Simulation summary

## monoclinic ZrNbO4 (space group #4)
DFT (LDA) results
volume per atom: 10.9 Å3/atom

## TaWS3Te (space group P3m1)
rev-vdW-DF2 results
volume per atom: 20.2 Å3/atom

## monoclinic InAl5P6 (space group #8)
DFT-r2SCAN results
volume per atom: 21.3 Å3/atom

## Zr4CAs4 (space group I4/mmm), -1.2% biaxial strain in the (001) plane
PET-OMat-S (machine-learned potential) results
volume per atom: 26.2 Å3/atom

## monoclinic NaAu7O4 (space group #12)
DFT-PBEsol results
volume per atom: 17.4 Å3/atom

## triclinic Li2CoTiO4 (space group #2)
DFT-PBE results
volume per atom: 9.0 Å3/atom

## orthorhombic CoNiGe2 (space group #31)
PW91 results
volume per atom: 13.6 Å3/atom

## orthorhombic Ge2BiSb3S8 (space group #21)
PET-MAD-S 1.6 (machine-learned potential) results
volume per atom: 23.6 Å3/atom

## trigonal Ga2AlSb3 (space group #156)
DFT-PBE results
volume per atom: 30.1 Å3/atom

## monoclinic Sr2HfZrN4 (space group #12)
DFT-PBEsol results
volume per atom: 14.1 Å3/atom

## orthorhombic CsSnBr2I (space group #38), +2% uniaxial strain along [001]
PET-MAD-S 1.6 (machine-learned potential) results
volume per atom: 42.5 Å3/atom

## tetragonal CuO (space group #131), -1.2% biaxial strain in the (001) plane
SevenNet-l3i5 (machine-learned potential) results
volume per atom: 11.0 Å3/atom
measured: unstrained CuO (C2/c): volume 10.13 Å³/atom (diffraction)

## tetragonal Co5Ge2Si3 (space group #123), +0.5% biaxial strain in the (001) plane
DFT-PBE results
volume per atom: 11.6 Å3/atom

## monoclinic NaFeO2 (space group #12), -2% uniaxial strain along [001]
PET-OMat-S (machine-learned potential) results
volume per atom: 10.8 Å3/atom
measured: unstrained NaFeO2 (Pna21): volume 13.60 Å³/atom (diffraction)

## tetragonal CsSn4As3 (space group #123)
PET-MAD-S 1.6 (machine-learned potential) results
remark: doubtful: it relaxed to a cell whose proportions differ from the given one's by over 8%
volume per atom: 31.9 Å3/atom

## tetragonal BaTiO3 (space group #99), -2.4% biaxial strain in the (110) plane
DFT-PBE results
volume per atom: 12.9 Å3/atom
measured: unstrained BaTiO3 (P4mm): volume 12.81 Å³/atom (298 K, diffraction)

## monoclinic WMoO6 (space group #11), +2% biaxial strain in the (001) plane
rev-vdW-DF2 results
volume per atom: 12.9 Å3/atom

## rhombohedral Mn2CoAgSb2 (space group #160), -1% uniaxial strain along [11-20]
MACE-MPA-0 (machine-learned potential) results
volume per atom: 19.4 Å3/atom

## monoclinic SrZrZn4Sb4 (space group #10)
DFT-PBEsol results
volume per atom: 24.2 Å3/atom

## rhombohedral KGeI3 (space group #160)
PET-OMat-S (machine-learned potential) results
volume per atom: 46.2 Å3/atom

## tetragonal Mg2CdHg2Te5 (space group #119), +1.5% biaxial strain in the (110) plane
DFT (LDA) results
volume per atom: 33.4 Å3/atom

## CsPbI3 (space group Pm-3m), at 2 GPa
MACE-MPA-0 (machine-learned potential) results
volume per atom: 47.7 Å3/atom
measured: CsPbI3 (Pnma) at ambient pressure: volume 44.39 Å³/atom (293 K, diffraction)

## B1 FeO, +0.8% biaxial strain in the (111) plane
MACE-MPA-0 (machine-learned potential) results
volume per atom: 11.2 Å3/atom
measured: unstrained FeO (Fm-3m): volume 10.12 Å³/atom (298 K, diffraction)

## orthorhombic YCrO3, spins alternating (110) planes
DFT-PBE results
volume per atom: 11.1 Å3/atom

## trigonal GaAl2As2Sb (space group #156)
DFT-PBEsol results
volume per atom: 24.8 Å3/atom

## hexagonal CaMg14W (space group #187)
PET-OMAD-S (machine-learned potential) results
volume per atom: 22.0 Å3/atom

## monoclinic Sc2GaN3 (space group #12)
PET-MAD-S 1.6 (machine-learned potential) results
volume per atom: 10.7 Å3/atom

## R-Nb2O5, +1% uniaxial strain along [100]
PW91 results
volume per atom: 14.7 Å3/atom
measured: unstrained Nb2O5 (C2/m): volume 14.64 Å³/atom (diffraction)

## cubic CdTe (space group #216)
DFT-PBE results
volume per atom: 35.9 Å3/atom
measured: volume 34.01 Å³/atom (diffraction)

## trigonal MgCo3O4 (space group #156)
DFT-PBEsol results
volume per atom: 11.2 Å3/atom

## tetragonal HgBr2 (space group #137), -3% biaxial strain in the (001) plane
r²SCAN+D3(BJ) results
volume per atom: 32.6 Å3/atom
measured: unstrained HgBr2 (Cmc21): volume 32.73 Å³/atom (diffraction)

## EuGe2-type CaSi2
DFT-PBE results
volume per atom: 21.6 Å3/atom
measured: volume 22.25 Å³/atom (diffraction)